Crystal & Symmetry & Case & expt. & Functional & Remark & Result \\
\hline
(100)-oriented In3Ga2AsSb4 surface & Imm2 & 8.9 Å thick layer & - & GGA-PBEsol & - & electron affinity 4.06 eV \\
Ti4CoNi & Cmmm & - & - & r²SCAN & doubtful: a missing or small moment may come from starting with too little spin, or none & density of states within about 0.4 eV of the Fermi level 0.867 states/eV per atom; energy of mixing from Ti2Co and Ti2Ni in the I4/mmm structure 32.45 meV/atom \\
Pd2AgSn2 & P-3m1 & (10-10) surface, 7.8 Å film & - & r²SCAN & - & surface energy 1.18 J/m2 \\
Cu2HfSe3 & P21/m & sheet, 2 layers & - & r²SCAN+D3(BJ) & - & theoretical smallest direct gap 0.611 eV \\
IrAlO4 & P21/c & - & - & mBEEF & - & volume 9.7 Å³/atom \\
BiAs3S6 & P21/m & nanosheet, 1 layer thick & - & optB86b-vdW & doubtful: it includes the strain energy of another functional's geometry & formation energy -0.21 eV/atom \\
Y3Ir2Pd & Cmmm & neutral Ir vacancy defect, 24-atom supercell, referenced to the pure elements & - & HSE & doubtful: it includes the strain energy of another functional's geometry & formation energy 1.45 eV \\
(010)-oriented Ga2Al2NP3 surface & Cm & 9.1 Å thick layer & - & WC & - & electron affinity 4.36 eV \\
ordered SnS1.6Se0.4 & C2/m & nanosheet, 2 layers thick & - & DFT-LDA & - & ionization potential 6.41 eV \\
Pt2In3 & P-3m1 & As at the Pt position, on 1 of 12 sublattice sites & - & GGA-PBEsol & - & density of states within about 0.4 eV of the Fermi level 0.277 states/eV per atom \\
(101)-oriented Fe5Al4Si surface & P4/mmm & 11.0 Å thick layer & - & GGA-PBEsol & - & work function 4.14 eV \\
Fe6CoGe & P4/mmm & Al at the Co position, on 1 of 4 sublattice sites & - & PBEsol+DMFT & - & largest lasting moment of a d shell in the paramagnet 2.349 μB; largest instantaneous moment of a d shell 2.618 μB \\
Ti2TeSe6 & C2/m & sheet, 2 layers & - & HSE12 & - & ionization potential 5.72 eV \\
In2Ga3P2Sb3 & Cm & (010) surface, 6.4 Å film & - & HSE & - & ionization potential 5.26 eV \\
Mg3Nb6O11 & P-3m1 & Be at the Mg position (4-fold site), on 1 of 9 sublattice sites & - & HSE & - & theoretical widest gap near the Fermi level 1.231 eV; theoretical gap between filled and empty levels 1.231 eV \\
Ba3TaSn2O9 & P2/m & - & - & TASK & doubtful: the average over energy may be far from the value at the Fermi level itself, and can even change the other way & density of states within about 0.4 eV of the Fermi level 0.125 states/eV per atom \\
copper(I) nitrate & R-3c & - & - & HSEsol & - & theoretical widest gap near the Fermi level 1.448 eV; theoretical gap between filled and empty levels 1.448 eV \\
MoCS & Cmc21 & P at the S position, on 1 of 12 sublattice sites & - & r²SCAN & - & density of states within about 0.4 eV of the Fermi level 0.239 states/eV per atom \\
Y3Rh9Sn3Si2 & P-62m & neutral Sn-on-Si antisite defect, 34 atoms per supercell & - & GGA-PBEsol & - & density of states within about 0.4 eV of the Fermi level 0.298 states/eV per atom \\
CrPO5 & P4/n & sheet, 1 layer & - & r²SCAN+rVV10 & - & formation energy -2.08 eV/atom \\
θ-Al2O3 & C2/m & (100) surface, 11.5 Å film & bulk Al2O3 (α, R-3c): band gap = 8.8 eV (direct) & DFT-LDA & - & theoretical smallest direct gap 4.721 eV \\
(110)-oriented ordered Sn0.4Ge0.2Si0.4 surface & C2/m & 8.2 Å layer with hydrogen surface passivation & - & HSE & - & ionization potential 5.12 eV \\
(110)-oriented CoAgCu4 surface & P4mm & 3.7 Å thick layer & - & HISS & - & density of states within about 0.2 eV of the Fermi level 0.236 states/eV per atom; largest spin moment on one atom 1.986 μB \\
(001)-oriented TiSnS4 surface & P21/c & 9.1 Å thick layer & - & HISS & doubtful: it includes the strain energy of another functional's geometry & surface energy -0.37 J/m2 \\
La6GeTe5 & C2/m & - & - & GGA-PBEsol & - & elastic Debye temperature 220.2 K \\
calcium metavanadate & C2/m & Se at the vanadium position, on 1 of 6 sublattice sites & - & r²SCAN & - & net spin moment of the cell 1 μB; largest spin moment on one atom 0.185 μB \\
RbGaF3 & P-1 & - & - & GGA-PBEsol & - & volume 18.9 Å³/atom \\
IrAg2CuAl4 & P3m1 & - & - & PET-OMat-S (machine-learned potential) & - & elastic constant C44 25.11 GPa; Poisson's ratio (Hill average) 0.383; longitudinal speed of sound in a polycrystal 4.533 km/s; transverse speed of sound in a polycrystal 1.977 km/s; elastic Debye temperature 263.6 K \\
Ag3Pd3InSb & Imm2 & - & - & r²SCAN & - & mean distance from Pd to its 10 nearest neighbours 2.881 Å \\
PbHfO3 & P21/m & - & PbHfO3 (perovskite, Pbam): band gap = 3.4 eV (optical measurement) & HSE & - & theoretical smallest direct gap 3.919 eV \\
(0001)-oriented D019 La3Al surface & - & 8.1 Å thick layer & - & GGA-PBEsol & - & work function 3.31 eV \\
(100)-oriented SrCuNiF6 surface & C2 & 5.4 Å thick layer & - & r²SCAN & - & largest spin moment on one atom 1.710 μB \\